First-principles data

With r2SCAN+rVV10, we obtain for CuHg(SeO3)2 [P21/c] a lattice constant a of 7.541 angstrom, a unit-cell edge length b of 10.281 angstrom, a unit-cell parameter c of 7.411 angstrom and a ∠(a, c) of 94.38 degrees.
Experimentally, CsNbB2O6 (Pmn21) has a = 7.527, b = 3.988, c = 9.717 Å (diffraction, on the paper's own axes). Calculations on CsNbB2O6 [Pmn21] with optB88-vdW yield a lattice constant a of 7.596 angstrom, a unit-cell edge length b of 3.985 angstrom and a unit-cell parameter c of 9.741 angstrom.
With PBEsol, we obtain for Ba6SbB3S12 [P21/c] a lattice constant a of 12.767 angstrom, a unit-cell edge length b of 20.896 angstrom, a unit-cell parameter c of 8.279 angstrom and a ∠(a, c) of 101.51 degrees.
As measured, Ta2Al (P42/mnm) has a = 9.828, c = 5.232 Å (Nb2Al type). Calculations on sigma-Ta2Al with PBEsol yield a lattice constant a of 9.852 angstrom and a unit-cell parameter c of 5.162 angstrom.